Simulation summary

demicheleite-(Br) (bismuth sulfide bromide) (+2.4% biaxial strain in the (010) plane) was studied in PET-MAD-S 1.6+D3(BJ) (machine-learned potential), where its average volume per atom equals 28.6 Å³ per atom. In the lab, unstrained BiSBr (Pnma) shows a volume of 26.00 Å³/atom (diffraction).

Within r2SCAN meta-GGA, BaLuCr2O6 (P1) is found to have a theoretical band gap on the k-point mesh, which may exceed the true gap (0 if below 0.1 eV) of 0.00 eV.

Na2O (disodium oxide) (Pnma) was studied in DFT (PBEsol), where its Debye temperature ΘD from the average sound velocity equals 394.3 K.

Cd2ZnO2Cl2 (C2/m) was studied in DFT (PBEsol), where its average volume per atom equals 17.0 Å³ per atom.

Mo15Co (Pm-3m) (+1.5% uniaxial strain along [111]) was studied in DFT (PBEsol), where its net spin moment equals 0.10 Bohr magnetons per atom.

perovskite SrVO3 (+2.25% shear strain between [110] and [001]) was studied in HSE06 hybrid DFT, where its net spin moment equals 0.20 Bohr magnetons per atom.

Within SOGGA11, AsS3F (Pc) is found to have a theoretical band gap Eg of 1.85 eV.

Within DFT (PBEsol), rock-salt cadmium telluride (Fm-3m) (+1.6% uniaxial strain along [001]) is found to have an average volume per atom of 27.0 Å³ per atom. When unstrained CdTe (F-43m) is measured, the volume is 34.01 Å³/atom (diffraction).